SnPdLi$_2$ (Fm$\bar{3}$m); r²SCAN; V/N: 15.2 Å³/atom
NaPd (P63/mmc); r²SCAN; V/N: 23.9 Å³/atom
P2S (P3121); optB86b-vdW; V/N: 23.3 Å³/atom
PdTaRbAs$_2$ (I$\bar{4}$m2); r²SCAN+rVV10; V/N: 24.3 Å³/atom
Ag$_8$Yb (I4/mmm); r²SCAN; V/N: 18.5 Å³/atom
Ca$_4$LiB$_3$N$_6$ (Im$\bar{3}$m); HSE06; V/N: 12.7 Å³/atom [experiment: volume = 12.86 Å³/atom (diffraction)]
LuBa$_3$Sb$_2$O$_9$ (C2/m); r²SCAN; V/N: 14.8 Å³/atom
CeLiON (P4/nmm), ISPIN = 1; r²SCAN+rVV10; V/N: 12.1 Å³/atom